First-principles data

[HSE06 hybrid DFT] rock-salt SrPo: calculated smallest direct band-gap energy Eg,dir = 2.40 eV
[r2SCAN+U] CeAc2O4S in R-3m: calculated smallest direct band-gap energy Eg,dir = 2.13 eV
[HSE06 hybrid DFT] 2H delafossite CuGaO₂: calculated smallest direct band-gap energy Eg,dir = 3.82 eV; vs expt.: CuGaO2 (Pna21): band gap = 1.47 eV (powder, diffuse reflectance absorption edge)
[HSE06 hybrid DFT] HgZnPo₂O₆ in R3: calculated smallest direct band-gap energy Eg,dir = 3.47 eV
[r2SCAN meta-GGA] Fe2TiSi in Fm-3m: calculated smallest direct band-gap energy Eg,dir = 0.84 eV; vs expt.: Fe2TiSi (full Heusler L2_1, Fm-3m): band gap = 0.4 eV (film, 300 K, optical absorption)
[r2SCAN meta-GGA] Rb₂CaH₄ in I4/mmm: calculated smallest direct band-gap energy Eg,dir = 3.77 eV
[HSE06 hybrid DFT] YBiO₂Cl₂ in Imma: calculated smallest direct band-gap energy Eg,dir = 5.44 eV
[HSE06 hybrid DFT] Cs₄Sb₂O₅ in Amm2: calculated smallest direct band-gap energy Eg,dir = 3.52 eV
[HSE06 hybrid DFT] YInF₆ in P2₁/m: calculated smallest direct band-gap energy Eg,dir = 7.19 eV
[HSE06 hybrid DFT] tetragonal BaZn₂As₂: calculated smallest direct band-gap energy Eg,dir = 0.76 eV
[HSE06 hybrid DFT] Mg2ZnO3 in I4/mmm: calculated smallest direct band-gap energy Eg,dir = 5.20 eV
[HSE06 hybrid DFT] Be₉Te₆Se₂Br₂ in P4̄m2: calculated smallest direct band-gap energy Eg,dir = 2.72 eV
[HSE06 hybrid DFT] AsOCl in P4/nmm: calculated smallest direct band-gap energy Eg,dir = 3.21 eV
[HSE06 hybrid DFT] β-CsSnBr₃: calculated smallest direct band-gap energy Eg,dir = 0.92 eV
[r2SCAN meta-GGA] Cd(IO₃)₂ in C2/c: calculated smallest direct band-gap energy Eg,dir = 3.61 eV
[HSE06+D3] BiCl₃ in R3̄: calculated smallest direct band-gap energy Eg,dir = 4.13 eV, density = 4.32 g/cc, energy relative to competing phases = 25 meV per atom; vs expt.: BiCl3 (Pna21): density = 4.75 g/cm³ (printed as specific gravity)
[HSE06 hybrid DFT] HfSnGeO₆ in P312: calculated smallest direct band-gap energy Eg,dir = 5.41 eV
[HSE06 hybrid DFT] Na₂CoIrS₄ in P3̄m1: calculated smallest direct band-gap energy Eg,dir = 1.77 eV
[r2SCAN meta-GGA] Na₃BaLaO₄ in Cm: calculated smallest direct band-gap energy Eg,dir = 3.38 eV
[HSE06 hybrid DFT] antifluorite K₂O in Fm3̄m: calculated smallest direct band-gap energy Eg,dir = 3.66 eV
[r2SCAN+rVV10] Cs₄PdPtC₄ in P3̄m1: calculated smallest direct band-gap energy Eg,dir = 1.70 eV
[HSE06 hybrid DFT] Ba₂Cu₃TaO₆ in P6₃/mcm: calculated smallest direct band-gap energy Eg,dir = 3.07 eV
[HSE06 hybrid DFT] InAsO4 in P2/c: calculated smallest direct band-gap energy Eg,dir = 3.30 eV
[HSE06 hybrid DFT] Na₂Zn₂O₃ in P2₁/c: calculated smallest direct band-gap energy Eg,dir = 2.72 eV